DFT results

Compound & Space group & Case & Functional & Remark & Result & measured \\
\hline
GaAl$_{3}$As$_{4}$ & Amm2, #38 & +1.2% biaxial strain in the (100) plane & GGA-PBEsol & - & cell parameter a 3.990 Å; b-axis length 8.127 Å; unit-cell edge length c 11.48 Å; density 4.019 g/cm^3; average nearest-neighbor distance 2.466 Å; shortest center-to-vertex distance in the As coordination polyhedron 2.465 Å & - \\
CoZnOTe & R3m, #160 & +0.5% biaxial strain in the (0001) plane & GGA-PBE & - & cell parameter a 3.515 Å; unit-cell edge length c 19.06 Å; density 6.545 g/cm^3; average nearest-neighbor distance 2.096 Å; shortest center-to-vertex distance in the O coordination polyhedron 1.961 Å; maximum distance from O to its first-shell neighbors 2.041 Å & - \\
In2GaAsSb2 & P3m1 & -1% uniaxial strain along [1-100] & GGA-PBE & - & cell parameter a 4.463 Å; unit-cell edge length c 11.02 Å; density 5.357 g/cm^3; average nearest-neighbor distance 2.691 Å; shortest center-to-vertex distance in the Sb coordination polyhedron 2.685 Å; maximum distance from Sb to its first-shell neighbors 2.880 Å & - \\
CrMo3O12 & Pm & -1% uniaxial strain along [010] & rVV10 & - & cell parameter a 3.999 Å; b-axis length 3.612 Å; unit-cell edge length c 14.04 Å; density 4.353 g/cm^3; average nearest-neighbor distance 1.744 Å; shortest center-to-vertex distance in the O coordination polyhedron 1.579 Å & - \\
ScInN$_{2}$ & P4/mmm, #123 & - & GGA-PBEsol & - & cell parameter a 3.219 Å; unit-cell edge length c 4.603 Å; density 6.540 g/cm^3; average nearest-neighbor distance 2.276 Å; shortest center-to-vertex distance in the In coordination polyhedron 2.276 Å; maximum distance from In to its first-shell neighbors 2.301 Å & - \\
OsSi & Pm$\bar{3}$m, #221 & - & GGA-PBEsol & - & cell parameter a 2.938 Å; density 14.29 g/cm^3; average nearest-neighbor distance 2.545 Å; shortest center-to-vertex distance in the Si coordination polyhedron 2.545 Å; maximum distance from Si to its first-shell neighbors 2.545 Å & a = 2.963 Å (CsCl type), density 13.98 g/cm³ (CsCl type) \\
ZrTi$_{5}$ & P$\bar{6}$m2, #187 & - & GGA-PBEsol & - & cell parameter a 2.943 Å; unit-cell edge length c 14.13 Å; density 5.179 g/cm^3; average nearest-neighbor distance 2.835 Å; shortest center-to-vertex distance in the Ti coordination polyhedron 2.807 Å; maximum distance from Ti to its first-shell neighbors 3.066 Å & - \\
Fe$_{2}$CoPd$_{2}$Ni$_{3}$ & C2/m, #12 & -0.8% biaxial strain in the (010) plane & GGA-PBEsol & - & cell parameter a 8.789 Å; b-axis length 5.166 Å; unit-cell edge length c 5.031 Å; density 9.910 g/cm^3; average nearest-neighbor distance 2.516 Å; shortest center-to-vertex distance in the Pd coordination polyhedron 2.516 Å & - \\
IrPtGeSi & Pm, #6 & - & GGA-PBE & - & cell parameter a 5.527 Å; b-axis length 3.634 Å; unit-cell edge length c 6.221 Å; density 12.97 g/cm^3; average nearest-neighbor distance 2.444 Å; cell angle beta (conventional cell) 90.15 deg & - \\
PbTiSb2 & R3m & - & GGA-PBE & - & cell parameter a 4.633 Å; unit-cell edge length c 23.66 Å; density 5.648 g/cm^3; average nearest-neighbor distance 2.751 Å; shortest center-to-vertex distance in the Sb coordination polyhedron 2.615 Å; maximum distance from Sb to its first-shell neighbors 2.739 Å & - \\
Ga$_{3}$AlAs$_{4}$ & Cm, #8 & +1% biaxial strain in the (001) plane & GGA-PBEsol & - & cell parameter a 13.41 Å; b-axis length 4.047 Å; unit-cell edge length c 6.893 Å; density 4.837 g/cm^3; average nearest-neighbor distance 2.457 Å; shortest center-to-vertex distance in the Ga coordination polyhedron 2.455 Å & - \\
Ba$_{2}$LaNbO$_{6}$ & C2/m, #12 & +2% biaxial strain in the (100) plane & GGA-PBE & - & cell parameter a 10.62 Å; b-axis length 6.260 Å; unit-cell edge length c 6.329 Å; density 5.896 g/cm^3; average nearest-neighbor distance 2.210 Å; shortest center-to-vertex distance in the Ba coordination polyhedron 2.767 Å & - \\
chalcopyrite CuGaSe$_{2}$ & I$\bar{4}$2d, #122 & at 3 GPa & GGA-PBE & - & cell parameter a 5.588 Å; unit-cell edge length c 11.09 Å; density 5.585 g/cm^3; average nearest-neighbor distance 2.403 Å; shortest center-to-vertex distance in the Ga coordination polyhedron 2.436 Å; maximum distance from Ga to its first-shell neighbors 2.436 Å & CuGaSe2 (chalcopyrite, I-42d) at ambient pressure: a = 5.614, c = 11.03 Å (298 K), density 5.56 g/cm³ \\
ScGe & Cmcm, #63 & +1% biaxial strain in the (100) plane & GGA-PBEsol & - & cell parameter a 3.942 Å; b-axis length 10.11 Å; unit-cell edge length c 3.779 Å; density 5.186 g/cm^3; average nearest-neighbor distance 2.692 Å; shortest center-to-vertex distance in the Sc coordination polyhedron 2.763 Å & ScGe (Cmcm): a = 4.007, b = 10.06, c = 3.762 Å (powder, diffraction, on the paper's own axes) \\
HfZrTiN3 & P3m1 & +0.8% biaxial strain in the (0001) plane & r²SCAN & - & cell parameter a 3.184 Å; unit-cell edge length c 15.30 Å; density 8.893 g/cm^3; average nearest-neighbor distance 2.223 Å; shortest center-to-vertex distance in the N coordination polyhedron 2.167 Å; maximum distance from N to its first-shell neighbors 2.311 Å & - \\
LiSnVO4 & Imma & - & PBE+U & - & cell parameter a 6.038 Å; b-axis length 6.277 Å; unit-cell edge length c 8.884 Å & - \\
InGaS$_{2}$ & P$\bar{6}$m2, #187 & +1.5% biaxial strain in the (0001) plane & PBE+D3(BJ) & - & cell parameter a 3.789 Å; unit-cell edge length c 15.68 Å; density 4.236 g/cm^3; average nearest-neighbor distance 2.459 Å; shortest center-to-vertex distance in the Ga coordination polyhedron 2.407 Å; maximum distance from Ga to its first-shell neighbors 2.461 Å & - \\
Cd$_{2}$SSe & P$\bar{4}$m2, #115 & +1.5% biaxial strain in the (001) plane & GGA-PBEsol & - & cell parameter a 4.278 Å; unit-cell edge length c 5.827 Å; density 5.230 g/cm^3; average nearest-neighbor distance 2.568 Å; shortest center-to-vertex distance in the S coordination polyhedron 2.547 Å; maximum distance from S to its first-shell neighbors 2.547 Å & - \\
Li$_{2}$Zn$_{3}$Te$_{4}$ & P$\bar{4}$3m, #215 & -1.6% biaxial strain in the (111) plane & GGA-PBEsol & - & cell parameter a 6.120 Å; density 5.222 g/cm^3; average nearest-neighbor distance 2.639 Å; shortest center-to-vertex distance in the Te coordination polyhedron 2.626 Å; maximum distance from Te to its first-shell neighbors 2.679 Å; out-of-plane strain ε$_{⊥}$ for the (111) orientation 1.148 % & - \\
In$_{2}$TeP & Imma, #74 & at 2 GPa & r2SCAN+D3(BJ) & - & cell parameter a 6.904 Å; b-axis length 7.060 Å; unit-cell edge length c 8.307 Å; density 6.369 g/cm^3; average nearest-neighbor distance 2.745 Å; shortest center-to-vertex distance in the P coordination polyhedron 2.679 Å & - \\
Co$_{3}$Ni$_{3}$PdZn & P4mm, #99 & - & GGA-PBEsol & - & cell parameter a 2.537 Å; unit-cell edge length c 14.01 Å; density 9.661 g/cm^3; average nearest-neighbor distance 2.466 Å; shortest center-to-vertex distance in the Co coordination polyhedron 2.423 Å; maximum distance from Co to its first-shell neighbors 2.609 Å & - \\
ZnSnN$_{2}$ & R3m, #160 & - & LDA & - & cell parameter a 3.355 Å; unit-cell edge length c 16.21 Å; density 6.686 g/cm^3; average nearest-neighbor distance 2.021 Å & - \\
Sr$_{2}$NiAl$_{3}$O$_{8}$ & P2$_{1}$, #4 & - & PBE+U & - & cell parameter a 5.260 Å; b-axis length 8.933 Å; unit-cell edge length c 8.550 Å; cell angle beta (conventional cell) 93.80 deg & - \\
EuCo$_{2}$Si$_{2}$ & I4/mmm, #139 & - & GGA-PBE & - & cell parameter a 3.915 Å; unit-cell edge length c 10.04 Å; density 7.039 g/cm^3; average nearest-neighbor distance 2.439 Å; shortest center-to-vertex distance in the Si coordination polyhedron 2.280 Å; maximum distance from Si to its first-shell neighbors 2.280 Å & a = 3.922, c = 9.836 Å (300 K, synchrotron powder diffraction) \\
Mg2Zn2SeTe3 & Fmm2 & -0.5% uniaxial strain along [100] & r²SCAN & - & cell parameter a 8.622 Å; b-axis length 8.724 Å; unit-cell edge length c 12.44 Å; density 4.551 g/cm^3; average nearest-neighbor distance 2.581 Å; shortest center-to-vertex distance in the Zn coordination polyhedron 2.505 Å & - \\
NiAgAl2 & R3m & +1.5% biaxial strain in the (0001) plane & GGA-PBE & - & cell parameter a 2.896 Å; unit-cell edge length c 25.41 Å; density 5.954 g/cm^3; average nearest-neighbor distance 2.598 Å; shortest center-to-vertex distance in the Ni coordination polyhedron 2.428 Å; maximum distance from Ni to its first-shell neighbors 2.428 Å & - \\
YCrO$_{3}$ & Pnma, #62 & -1% biaxial strain in the (001) plane & GGA-PBE & not the ground state & cell parameter a 5.526 Å; b-axis length 7.515 Å; unit-cell edge length c 5.316 Å; density 5.683 g/cm^3; average nearest-neighbor distance 2.041 Å; shortest center-to-vertex distance in the Y coordination polyhedron 2.235 Å & YCrO3 (Pnma): a = 5.521, b = 7.532, c = 5.24 Å (powder XRD structure refinement, on the paper's own axes); unstrained YCrO3 (Pnma): density 5780 kg/m³ \\
dyscrasite (Ag$_{3}$Sb) & Pmm2, #25 & +0.5% biaxial strain in the (001) plane & GGA-PBEsol & - & cell parameter a 3.169 Å; b-axis length 4.707 Å; unit-cell edge length c 5.072 Å; density 9.777 g/cm^3; average nearest-neighbor distance 2.904 Å; shortest center-to-vertex distance in the Sb coordination polyhedron 2.937 Å & Ag3Sb (Pmm2): a = 3.008, b = 4.828, c = 5.214 Å (diffraction, on the paper's own axes); unstrained Ag3Sb (dyscrasite, Pmm2): density 9.74 g/cm³ \\
EuGa$_{2}$Ge$_{4}$ & Cmcm, #63 & - & PBE+U & - & cell parameter a 4.246 Å; b-axis length 11.54 Å; unit-cell edge length c 13.11 Å & - \\
GdCo$_{4}$B$_{4}$ & P4$_{2}$/nmc, #137 & - & PBE+U & - & cell parameter a 5.022 Å; unit-cell edge length c 7.012 Å & a = 5.043, c = 7.049 Å (298 K) \\
Y$_{3}$Fe$_{3}$Sb$_{4}$ & Fdd2, #43 & - & GGA-PBE & - & cell parameter a 13.52 Å; b-axis length 13.67 Å; unit-cell edge length c 9.649 Å & - \\
TaSiC2 & P3m1 & -1% biaxial strain in the (0001) plane & GGA-PBE & - & cell parameter a 3.189 Å; unit-cell edge length c 16.66 Å; density 7.912 g/cm^3; average nearest-neighbor distance 1.964 Å; shortest center-to-vertex distance in the Ta coordination polyhedron 2.042 Å; maximum distance from Ta to its first-shell neighbors 2.170 Å & - \\